Computed values

compound	space group	system	observed	method	remark	result
Li2ZnSiSe4	I-4	-	-	r2SCANh	-	calculated bandgap energy 3.89 eV
B2 IrSc	-	-	-	DFT-r2SCAN	-	density 11.89 g cm⁻³; decomposition energy (negative if stable) -122 meV atom⁻¹; E$_{coh}$ 6.68 eV/atom; D(E$_{F}$) 0.18 per eV per atom
Na$_{2}$PdSe$_{2}$ (sodium palladium selenide)	Cmc2$_{1}$, No. 36	-	-	HSE06+D3	with a line 80% as strong at 165 cm⁻¹	frequency of the highest-intensity Raman-active mode at the HSE06 level 218 cm^-1
LuMoO$_{4}$ (lutetium molybdenum oxide)	P2/c, No. 13	no spin	-	r2SCANh	-	formation energy -2.82 eV/atom
Fe2V4O13	P21/c	-	Fe2V4O13 (phase not stated): density = 3.12 g/cm³ (crystalline phase)	r2SCAN+U	-	density 3.10 g cm⁻³; decomposition energy (negative if stable) -15 meV atom⁻¹
Sc$_{2}$CI$_{2}$	R-3m, No. 166	-	-	HSE06+D3	-	magnetization M 0.00 μB/atom
La$_{2}$Ni$_{4}$CuSb$_{3}$ (lanthanum nickel copper antimonide)	P-4m2, No. 115	(102) surface plane, no spin	-	DFT-r2SCAN	-	surface formation energy 1.15 J m⁻²
CuAlTe$_{2}$ (copper aluminum telluride)	I-42d, No. 122	temperature: 300	thermal conductivity = 0.0325 W/(cm K) (chalcopyrite)	Boltzmann equation in PBEsol	-	directionally averaged lattice thermal conductivity κ$_{l}$ at 300 K from the phonon BTE with PBEsol force constants 11.78 W/(m·K); smallest principal value of the PBEsol BTE lattice thermal conductivity tensor at 300 K 11.67 W/(m·K); lattice thermal conductivity anisotropy κ$_{max}$/κ$_{min}$ at 300 K (PBEsol, BTE) 1.01; PBEsol-BTE average phonon linewidth normalized by frequency at 300 K 1.04 %; relative contribution of phonon coherences to the lattice thermal conductivity at 300 K (BTE, PBEsol) 0.89 %
Y5CuTe4	I4/m	-	-	DFT-r2SCAN	-	average volume per atom 28.4 Å^3/atom
CdBe$_{4}$Te$_{5}$ (cadmium beryllium telluride)	I-4m2, No. 119	-	-	DFT-HSE06	-	calculated bandgap energy 2.48 eV
wurtz-stannite MgCu$_{2}$SiSe$_{4}$	-	-	-	r2SCAN+rVV10 with the gap of HSE06, with independent particles	-	max. principal optical refractive index extrapolated to zero photon energy 2.59; effective single-oscillator energy 5.4 eV
SrBi$_{2}$O$_{6}$ (strontium bismuth oxide)	P-31m, No. 162	-	-	DFT-r2SCAN	-	m$_{h}$* along the heaviest direction 9.53 m_0; splitting between the top two valence bands at the VBM 0.42 eV; minimum splitting between the top two valence bands near the VBM 0.08 eV; depth of the highest opposite-spin valence state below the valence band maximum 0.00 eV
FeB2	Pnma	(210) surface, no spin	-	DFT-PBEsol	-	electron work function 4.71 eV
orthorhombic perovskite RhTbO$_{3}$	-	-	-	the Bethe-Salpeter equation for an X-ray absorption spectrum (on r2SCAN's bands)	at one of O's 2 sites	σ$_{abs}$ at the first O K-edge XAS peak (BSE) 1.87 Mb
CdRh$_{2}$S$_{4}$ (cadmium rhodium sulfide)	Fd-3m, No. 227	-	-	DFT-r2SCAN	-	formation energy -0.69 eV/atom
Ca3WO6	P21/c	-	static permittivity = 15.3 (polycrystal, microwave dielectric measurement)	DFT-r2SCAN	-	total (electronic + ionic) dielectric constant 23.9
AlAgGeSe$_{4}$	I-4, No. 82	-	-	perturbation theory (r2SCAN)	-	AMSET input high-frequency relative permittivity 7.0
Sc2Zr2Co2In5	P2/m	(001) surface	-	DFT-r2SCAN	-	electron work function 4.05 eV
double perovskite WMgBa$_{2}$O$_{6}$	Fm-3m, No. 225	temperature: 300, mass of: Mg, mass: 65.4	-	Boltzmann equation in r2SCAN, with Mg's mass set to 65.4	-	wave-like tunneling fraction of the lattice thermal conductivity at 300 K from the Boltzmann transport equation in r2SCAN with the mass of one element altered 3.73 %; four-phonon contribution to the total scattering rate of heat-carrying phonons at 300 K with one element's mass modified (BTE, r2SCAN) 6.7 %; mean free path Λ$_{50}$ at which the normalized cumulative κ$_{lat}$ reaches 0.5 (r²SCAN BTE, one element's mass modified, T = 300 K) 26.9 nm; lattice thermal conductivity along the a axis at 300 K from the Boltzmann transport equation in r2SCAN with the atomic mass of one element changed 6.64 W/(m·K); phonon thermal conductivity along the b axis at T = 300 K from r²SCAN Boltzmann transport calculations with the mass of one atomic species modified 6.64 W/(m·K); c-axis lattice thermal conductivity at 300 K from the Boltzmann transport equation in r2SCAN with the atomic mass of one element altered 6.64 W/(m·K)
stannite InZn$_{2}$CuSe$_{4}$	-	-	-	DFT-r2SCAN	-	lattice thermal conductivity along the most conductive direction at 300 K (BTE, r2SCAN) 8.28 W/(m·K)
stannite GaZn$_{2}$CuSe$_{4}$	I-42m, No. 121	-	-	r2SCAN+rVV10 with independent particles and HSE06's gap	-	polarization-dependent absorption edge shift 0.07 eV; ion-clamped dielectric constant within the independent-particle approximation (IPA) 6.90; theoretical maximum solar cell efficiency for a film 500 nm thick 23.2 %; abs. coeff. (589 nm) 3.05 per μm
YAlSe$_{3}$ (yttrium aluminum selenide)	Pm, No. 6	-	-	DFT-HSE06	-	calculated smallest direct gap 2.61 eV; calculated electronic band gap E$_{g}$ with SOC included 2.45 eV; density 4.11 g cm⁻³; decomposition energy (negative if stable) 15 meV atom⁻¹
PbMg$_{2}$GeP$_{4}$	I-4, No. 82	-	-	DFT-r2SCAN	-	lattice thermal conductivity along the most conductive direction at 300 K (BTE, r2SCAN) 12.50 W/(m·K)
intermetallic ScNi$_{4}$Sn (110)	F-43m, No. 216	no spin	-	DFT-r2SCAN	-	surface formation energy 1.77 J m⁻²